DFT results

1. HfZr5Rh4Cu2 (space group I4mm), +3% biaxial strain in the (110) plane: HSE06 hybrid DFT DOS near E_F (about ±0.4 eV) 0.634 states/eV per atom, E_strain 9.963 meV/atom, mean in-plane normal stress in the tension-positive convention 2.525 GPa
2. ZnHgTi2O6 (space group R3): DFT-LDA ΔH_f -2.47 eV per atom
3. InAl2P2Sb (space group Imm2, #44): DFT (PBEsol) ΔH_f -0.29 eV per atom
4. LaRu2P2 (space group I4/mmm, #139): r2SCAN meta-GGA ρ_calc 7.522 g/cm³, nearest-neighbor distance averaged over all atoms 2.506 angstrom, lattice constant a 4.025 angstrom, unit-cell edge length c 10.98 angstrom, average distance from the La site to its 16 nearest neighbors 3.334 angstrom; vs lab value: a = 4.025, c = 10.662 Å (ThCr2Si2-type tetragonal, powder X-ray diffraction)
5. Zn2Si2Sb3As (space group C2): r2SCAN meta-GGA ΔH_f -0.07 eV per atom
6. CoB (space group Pnma), +3% shear strain between [001] and [010]: DFT (PBEsol) lowest Γ-point phonon frequency excluding acoustic modes (imaginary reported as negative) 203.2 cm-1
7. CsNa2Bi (space group Pmmn, #59): DFT-LDA mean atomic volume 37.2 Å³/atom
8. Nb3W5 (space group P4/mmm, #123): r2SCAN meta-GGA mean atomic volume 16.6 Å³/atom